DFT results

According to r2SCAN, MnFe3Ge2 (No. 189) has a largest atomic magnetic moment of 3.38 Bohr magnetons, a saturation magnetisation μ_0M_s of 1.47 T, an abs(P(EF)) of 3 % and a lowest energy among non-FM spin configurations, referenced to FM of 101.5 meV per magnetic atom.
At the r²SCAN+U level, Mn2Pt3O8 (R-3m) shows a largest atomic magnetic moment of 3.92 Bohr magnetons, a saturation magnetisation μ_0M_s of 0.00 T and a lowest energy among non-FM spin configurations, referenced to FM of -22 meV per magnetic atom.
According to r2SCAN, BaTiFeAs2 (No. 67) has a largest atomic magnetic moment of 3.01 Bohr magnetons, a saturation magnetisation μ_0M_s of 0.21 T, an abs(P(EF)) of 94 % and a lowest energy among non-FM spin configurations, referenced to FM of 27.1 meV per magnetic atom.
According to r²SCAN+rVV10, RbAuUSe3 (No. 63) (remark: the magnetic order is undecided) has a largest atomic magnetic moment of 2.04 Bohr magnetons, a saturation magnetisation μ_0M_s of 0.14 T and a lowest energy among non-FM spin configurations, referenced to FM of 0.0 meV per magnetic atom.
At the PBE level, CrPt3Ge (No. 129) shows a largest atomic magnetic moment of 2.55 Bohr magnetons, a saturation magnetisation μ_0M_s of 0.00 T, an abs(P(EF)) of 0.0 % and a lowest energy among non-FM spin configurations, referenced to FM of -386 meV per magnetic atom.
At the r2SCAN level, Co5Pd (No. 164) shows a largest atomic magnetic moment of 2.02 Bohr magnetons, a saturation magnetisation μ_0M_s of 1.60 T, an abs(P(EF)) of 62 % and a lowest energy among non-FM spin configurations, referenced to FM of 16 meV per magnetic atom.
According to PBE, CrRuP (No. 189) has a largest atomic magnetic moment of 2.40 Bohr magnetons, a saturation magnetisation μ_0M_s of 0.25 T, an abs(P(EF)) of 1 % and a lowest energy among non-FM spin configurations, referenced to FM of -135 meV per magnetic atom.
At the r²SCAN+U level, K2NiPdF6 (No. 123) shows a largest atomic magnetic moment of 1.71 Bohr magnetons, a saturation magnetisation μ_0M_s of 0.00 T and a lowest energy among non-FM spin configurations, referenced to FM of -235 meV per magnetic atom.
At the r2SCAN level, Eu2IF3 (No. 164) shows a largest atomic magnetic moment of 6.76 Bohr magnetons, a saturation magnetisation μ_0M_s of 1.37 T and a lowest energy among non-FM spin configurations, referenced to FM of 1 meV per magnetic atom.
According to r²SCAN+rVV10, CsNiCrCl6 (No. 36) has a largest atomic magnetic moment of 2.60 Bohr magnetons, a saturation magnetisation μ_0M_s of 0.00 T and a lowest energy among non-FM spin configurations, referenced to FM of -1 meV per magnetic atom.
In experiments on MgCr2O4 (Fd-3m), the ordered moment is 2.63 μB (for Cr, 4.2 K). At the PBE level, MgCr2O4 (Fd-3m) shows a largest atomic magnetic moment of 2.35 Bohr magnetons, a saturation magnetisation μ_0M_s of 0.00 T and a lowest energy among non-FM spin configurations, referenced to FM of -67 meV per magnetic atom.
At the r2SCAN level, NaFeTi2O6 (No. 38) shows a largest atomic magnetic moment of 3.60 Bohr magnetons, a saturation magnetisation μ_0M_s of 0.00 T and a lowest energy among non-FM spin configurations, referenced to FM of -224 meV per magnetic atom.
According to r2SCAN, Li2UPd2 (I4/mmm) has a largest atomic magnetic moment of 2.35 Bohr magnetons, a saturation magnetisation μ_0M_s of 0.00 T, an abs(P(EF)) of 0.0 % and a lowest energy among non-FM spin configurations, referenced to FM of -47 meV per magnetic atom.
Experiment gives CeIrAl4Si2 (P4/mmm) an ordered moment of 1.41 μB (for Ce, at 3.2 K, by neutron diffraction, on a powder). At the PBE level, CeIrAl4Si2 (P4/mmm) shows a largest atomic magnetic moment of 0.59 Bohr magnetons, a saturation magnetisation μ_0M_s of 0.00 T, an abs(P(EF)) of 0.0 % and a lowest energy among non-FM spin configurations, referenced to FM of -7 meV per magnetic atom.
Experimentally, MnSe2 (Pa-3) has an ordered moment of 5 μB (pyrite, for Mn). Experimentally, MnSe2 (P-3m1) has a saturation moment per atom of 1.3 μB (monolayer, film, approximate, MBE-grown on GaSe-seeded GaAs). At the r²SCAN+rVV10 level, pyrite-type MnSe2 shows a largest atomic magnetic moment of 4.31 Bohr magnetons, a saturation magnetisation μ_0M_s of 0.00 T and a lowest energy among non-FM spin configurations, referenced to FM of -114 meV per magnetic atom.
According to PBE, Eu2PCl (No. 166) has a largest atomic magnetic moment of 6.74 Bohr magnetons, a saturation magnetisation μ_0M_s of 1.50 T, an abs(P(EF)) of 89 % and a lowest energy among non-FM spin configurations, referenced to FM of 4 meV per magnetic atom.
According to r²SCAN+U, Mn2MoO5 (No. 141) has a largest atomic magnetic moment of 4.22 Bohr magnetons, a saturation magnetisation μ_0M_s of 0.00 T and a lowest energy among non-FM spin configurations, referenced to FM of -35.6 meV per magnetic atom.
Experiment gives Ni3Al (Pm-3m) an ordered moment of 0.075 μB (cubic Cu3Au type (L1_2), for Ni, magnetisation) and a saturation moment per atom of 0.0563 μB (magnetization measurement). At the PBE level, gamma′-Ni3Al (No. 221) shows a largest atomic magnetic moment of 0.28 Bohr magnetons, a saturation magnetisation μ_0M_s of 0.19 T, an abs(P(EF)) of 63 % and a lowest energy among non-FM spin configurations, referenced to FM of 7 meV per magnetic atom.
At the r2SCAN level, La5Cr3Tc3O18 (No. 143) shows a largest atomic magnetic moment of 2.33 Bohr magnetons and a saturation magnetisation μ_0M_s of 0.00 T.
According to r2SCAN, GdAu2 (No. 74) has a largest atomic magnetic moment of 7.16 Bohr magnetons, a saturation magnetisation μ_0M_s of 1.33 T, an abs(P(EF)) of 5 % and a lowest energy among non-FM spin configurations, referenced to FM of 8 meV per magnetic atom.
According to r2SCAN, UPtAs (No. 164) has a largest atomic magnetic moment of 2.55 Bohr magnetons, a saturation magnetisation μ_0M_s of 0.00 T, an abs(P(EF)) of 0.0 % and a lowest energy among non-FM spin configurations, referenced to FM of -15.3 meV per magnetic atom.
Experiment gives FeO(OH) (Pnma) an ordered moment of 3.64 μB (for Fe, at 65 K, by neutron diffraction, on a powder). Experiment gives FeO(OH) (goethite, Pnma) a saturation magnetisation of 0.0025 T (weak moment from uncompensated spins at vacancies). At the r²SCAN+rVV10 level, ε-FeO(OH) (Pmn21) shows a largest atomic magnetic moment of 3.76 Bohr magnetons, a saturation magnetisation μ_0M_s of 0.00 T and a lowest energy among non-FM spin configurations, referenced to FM of -293 meV per magnetic atom.
According to r2SCAN, Gd2Os3Ir6B6 (No. 191) (remark: the magnetic order is undecided) has a largest atomic magnetic moment of 7.06 Bohr magnetons, a saturation magnetisation μ_0M_s of 0.64 T, an abs(P(EF)) of 19 % and a lowest energy among non-FM spin configurations, referenced to FM of 0.0 meV per magnetic atom.
According to r2SCAN, TlOs(PO4)2 (P-3) has a largest atomic magnetic moment of 1.34 Bohr magnetons, a saturation magnetisation μ_0M_s of 0.00 T and a lowest energy among non-FM spin configurations, referenced to FM of -25 meV per magnetic atom.
According to r²SCAN+U, CsFeSiO4 (No. 159) has a largest atomic magnetic moment of 3.82 Bohr magnetons, a saturation magnetisation μ_0M_s of 0.00 T and a lowest energy among non-FM spin configurations, referenced to FM of -12 meV per magnetic atom.
At the r2SCAN level, Na5PuO6 (No. 12) (remark: the magnetic order is undecided) shows a largest atomic magnetic moment of 1.18 Bohr magnetons, a saturation magnetisation μ_0M_s of 0.08 T and a lowest energy among non-FM spin configurations, referenced to FM of 0.0 meV per magnetic atom.
According to r²SCAN+U, NaYNiRuO6 (No. 7) has a largest atomic magnetic moment of 1.63 Bohr magnetons, a saturation magnetisation μ_0M_s of 0.00 T and a lowest energy among non-FM spin configurations, referenced to FM of -34 meV per magnetic atom.
According to r²SCAN+rVV10, Ag2CrS3 (Cmc21) has a largest atomic magnetic moment of 2.00 Bohr magnetons, a saturation magnetisation μ_0M_s of 0.19 T, an abs(P(EF)) of 100 % and a lowest energy among non-FM spin configurations, referenced to FM of 8 meV per magnetic atom.
At the r2SCAN level, RbCr2RuO8 (No. 12) shows a largest atomic magnetic moment of 0.67 Bohr magnetons, a saturation magnetisation μ_0M_s of 0.00 T and a lowest energy among non-FM spin configurations, referenced to FM of -2 meV per magnetic atom.
At the r²SCAN+U level, Cs3K2V3F11 (No. 12) shows a largest atomic magnetic moment of 2.20 Bohr magnetons, a saturation magnetisation μ_0M_s of 0.00 T and a lowest energy among non-FM spin configurations, referenced to FM of -82.3 meV per magnetic atom.
According to r2SCAN, RbCr3S5 (No. 12) has a largest atomic magnetic moment of 2.77 Bohr magnetons.
In the lab, YFeO3 (orthoferrite (perovskite), Pnma) shows a saturation magnetisation of 0.0106 T (298 K, weak net moment of canted antiferromagnet). According to PBE, hexagonal YFeO3 (No. 194) has a largest atomic magnetic moment of 3.33 Bohr magnetons, a saturation magnetisation μ_0M_s of 0.00 T and a lowest energy among non-FM spin configurations, referenced to FM of -293 meV per magnetic atom.